{"compound": "rhombohedral Cs2IrCl3I3", "space_group": "R3m", "method": "GGA-PBEsol", "average DOS within approximately ±0.2 eV of the Fermi level [states/eV per atom]": 0.793}
{"compound": "trigonal TaSn2Se6 (tantalum tin selenide)", "space_group": "P-3m1", "method": "GGA-PBE", "average DOS within approximately ±0.2 eV of the Fermi level [states/eV per atom]": 0.261}
{"compound": "orthorhombic Pd-Ni compound PdNi2", "space_group": "Immm", "method": "GGA-PBEsol", "average DOS within approximately ±0.2 eV of the Fermi level [states/eV per atom]": 1.608, "Fermi-surface average of vF [10⁵ m/s]": 2.478, "degree of spin polarisation around EF [%]": -80.77, "maximum local spin moment [μ_B]": 0.724, "direction-averaged Drude plasma frequency [eV]": 6.678, "orientation-averaged ρλ product [10⁻¹⁶ Ω m²]": 4.582}
{"compound": "orthorhombic indium(III) antimonide", "space_group": "Immm", "method": "GGA-PBEsol", "average DOS within approximately ±0.2 eV of the Fermi level [states/eV per atom]": 0.394, "Fermi-surface average of vF [10⁵ m/s]": 12.40}
{"compound": "orthorhombic Sr-Cu-Pt compound SrCuPt", "space_group": "Imma", "method": "GGA-PBEsol", "average DOS within approximately ±0.2 eV of the Fermi level [states/eV per atom]": 0.262}
{"compound": "trigonal HfPd2Te4Se2", "space_group": "P3m1", "system": "(0001) in-plane biaxial strain of +1.6%, no out-of-plane cell relaxation", "method": "PBE+D3(BJ)", "average DOS within approximately ±0.2 eV of the Fermi level [states/eV per atom]": 0.485, "E(ε) − E(0) [meV per atom]": 5.254, "avg. in-plane stress (+ = tension) [GPa]": 2.119}
{"compound": "trigonal HgBiS2 (mercury bismuth sulfide)", "space_group": "P3m1", "method": "r2SCAN+rVV10", "average DOS within approximately ±0.2 eV of the Fermi level [states/eV per atom]": 0.408, "Fermi-surface average of vF [10⁵ m/s]": 4.456}
{"compound": "monoclinic BaPd2As2 (barium palladium arsenide)", "space_group": "C2/m", "method": "AM05", "average DOS within approximately ±0.2 eV of the Fermi level [states/eV per atom]": 0.476}
{"compound": "cubic Ti-W-Co compound TiWCo4", "space_group": "F-43m", "system": "-2% axial strain in the [110] direction", "method": "GGA-PBE", "average DOS within approximately ±0.2 eV of the Fermi level [states/eV per atom]": 1.586, "degree of spin polarisation around EF [%]": -16.70, "maximum local spin moment [μ_B]": 0.458, "E(ε) − E(0) [meV per atom]": 5.112, "σ (uniaxial, tension positive) [GPa]": -6.649}
{"compound": "HfTi2TaSi4", "space_group": "Pmmm", "system": "at 16 GPa", "method": "GGA-PBEsol", "average DOS within approximately ±0.2 eV of the Fermi level [states/eV per atom]": 0.488}
{"compound": "BaSrHgAs2", "space_group": "P3m1", "method": "LDA", "remark": "doubtful", "average DOS within approximately ±0.2 eV of the Fermi level [states/eV per atom]": 0.099}
{"compound": "Ga2ScAlO6", "space_group": "P4/mmm", "method": "LAK", "average DOS within approximately ±0.2 eV of the Fermi level [states/eV per atom]": 0.505}
{"compound": "Pb2TiNbO6", "space_group": "P4/mmm", "method": "RPBE", "average DOS within approximately ±0.2 eV of the Fermi level [states/eV per atom]": 0.252, "degree of spin polarisation around EF [%]": 13.06, "maximum local spin moment [μ_B]": 0.237}
{"compound": "Ag3Sb", "space_group": "Pmm2", "system": "+1% uniaxial strain along [001]", "method": "r²SCAN", "average DOS within approximately ±0.2 eV of the Fermi level [states/eV per atom]": 0.274, "Fermi-surface average of vF [10⁵ m/s]": 9.478, "E(ε) − E(0) [meV per atom]": 0.267, "σ (uniaxial, tension positive) [GPa]": 0.392}
{"compound": "tetragonal HfNbC2 (hafnium niobium carbide)", "space_group": "P4/mmm", "method": "vdW-DF", "average DOS within approximately ±0.2 eV of the Fermi level [states/eV per atom]": 0.317, "Fermi-surface average of vF [10⁵ m/s]": 6.724, "modulus of rigidity (Hill average) [GPa]": 190.4, "polycrystalline Young's modulus (Hill) [GPa]": 457.6, "C11 [GPa]": 499.4, "C12 [GPa]": 154.1}
{"compound": "hexagonal chromium(II) selenide", "space_group": "P63/mmc", "method": "LAK", "average DOS within approximately ±0.2 eV of the Fermi level [states/eV per atom]": 1.280, "Fermi-surface average of vF [10⁵ m/s]": 2.354, "degree of spin polarisation around EF [%]": -5.48, "maximum local spin moment [μ_B]": 3.782, "measured": "ordered moment = 2.9 μB (powder, for Cr, in the basal plane, neutron diffraction)"}
{"compound": "trigonal PbSi4C4Sn", "space_group": "P3m1", "system": "+2.4% biaxial strain parallel to (0001)", "method": "LDA", "average DOS within approximately ±0.2 eV of the Fermi level [states/eV per atom]": 0.183, "E(ε) − E(0) [meV per atom]": 18.36, "avg. in-plane stress (+ = tension) [GPa]": 8.184}
{"compound": "monoclinic SnReSe2Te2", "space_group": "Pm", "system": "pressurized to 4.5 GPa", "method": "rev-vdW-DF2", "average DOS within approximately ±0.2 eV of the Fermi level [states/eV per atom]": 0.440}
{"compound": "orthorhombic W-Re compound W3Re", "space_group": "Immm", "system": "+1.6% axial strain in the [010] direction", "method": "GGA-PBEsol", "average DOS within approximately ±0.2 eV of the Fermi level [states/eV per atom]": 0.651, "Fermi-surface average of vF [10⁵ m/s]": 6.185, "E(ε) − E(0) [meV per atom]": 4.104, "σ (uniaxial, tension positive) [GPa]": 6.064}
{"compound": "orthorhombic Co-Fe compound CoFe", "space_group": "Amm2", "system": "-0.5% axial strain in the [001] direction", "method": "GGA-PBE", "average DOS within approximately ±0.2 eV of the Fermi level [states/eV per atom]": 0.883, "degree of spin polarisation around EF [%]": -63.05, "maximum local spin moment [μ_B]": 2.686, "E(ε) − E(0) [meV per atom]": 0.282, "σ (uniaxial, tension positive) [GPa]": -1.226, "measured": "unstrained CoFe (CuZn type, Pm-3m): ordered moment = 3 μB (for Fe, ordered state)"}
{"compound": "monoclinic Au3InSb (gold indium antimonide)", "space_group": "P2/m", "method": "vdW-DF-cx", "average DOS within approximately ±0.2 eV of the Fermi level [states/eV per atom]": 0.354}
{"compound": "hexagonal TaHfC2 (tantalum hafnium carbide)", "space_group": "P-6m2", "system": "in the TaNbC2 lattice", "method": "WC", "average DOS within approximately ±0.2 eV of the Fermi level [states/eV per atom]": 0.269, "Fermi-surface average of vF [10⁵ m/s]": 6.316}
{"compound": "TiNbN2", "space_group": "P4/mmm", "method": "r2SCAN+rVV10", "average DOS within approximately ±0.2 eV of the Fermi level [states/eV per atom]": 0.443, "Fermi-surface average of vF [10⁵ m/s]": 8.155}
{"compound": "rhombohedral Na2Cl3 (sodium chloride)", "space_group": "R-3c", "method": "r²SCAN", "average DOS within approximately ±0.2 eV of the Fermi level [states/eV per atom]": 1.110}
{"compound": "cubic double perovskite barium ferromolybdate", "method": "GGA-PBE", "average DOS within approximately ±0.2 eV of the Fermi level [states/eV per atom]": 0.203, "degree of spin polarisation around EF [%]": -100, "maximum local spin moment [μ_B]": 3.551, "measured": "ordered moment = 4.1 μB (for Fe, 10 K, neutron powder diffraction)"}
{"compound": "monoclinic SbGaSe2Te", "space_group": "Pm", "system": "+3% axial strain in the [100] direction", "method": "LDA", "average DOS within approximately ±0.2 eV of the Fermi level [states/eV per atom]": 0.298}
{"compound": "GeS", "space_group": "P63/mmc", "method": "r2SCAN+rVV10", "average DOS within approximately ±0.2 eV of the Fermi level [states/eV per atom]": 0.115}
{"compound": "CaNdV2O5", "space_group": "P4/mmm", "system": "on the lattice of BaNdV2O5", "method": "r2SCAN+rVV10", "remark": "doubtful", "average DOS within approximately ±0.2 eV of the Fermi level [states/eV per atom]": 0.681}
{"compound": "orthorhombic ordered W0.5Mo0.5", "space_group": "Ama2", "system": "+1.2% axial strain in the [010] direction", "method": "GGA-PBE", "remark": "doubtful", "average DOS within approximately ±0.2 eV of the Fermi level [states/eV per atom]": 0.433}
{"compound": "tetragonal Fe-Co-Ni compound Fe5Co4Ni", "space_group": "P4/mmm", "method": "GGA-PBEsol", "remark": "doubtful", "average DOS within approximately ±0.2 eV of the Fermi level [states/eV per atom]": 0.948, "degree of spin polarisation around EF [%]": -69.82}
{"compound": "trigonal Nb4CN3", "space_group": "P3m1", "system": "(0001) in-plane biaxial strain of -2.25%, no out-of-plane cell relaxation", "method": "r²SCAN", "average DOS within approximately ±0.2 eV of the Fermi level [states/eV per atom]": 0.308, "E(ε) − E(0) [meV per atom]": 20.60, "avg. in-plane stress (+ = tension) [GPa]": -11.11}
{"compound": "rock-salt chromium mononitride", "method": "LDA", "remark": "not the ground state", "average DOS within approximately ±0.2 eV of the Fermi level [states/eV per atom]": 1.099, "Fermi-surface average of vF [10⁵ m/s]": 2.626, "degree of spin polarisation around EF [%]": 55.80, "maximum local spin moment [μ_B]": 1.891, "measured": "ordered moment = 2.4 μB (for Cr, in the orthorhombic phase below the Néel point, by neutron diffraction)"}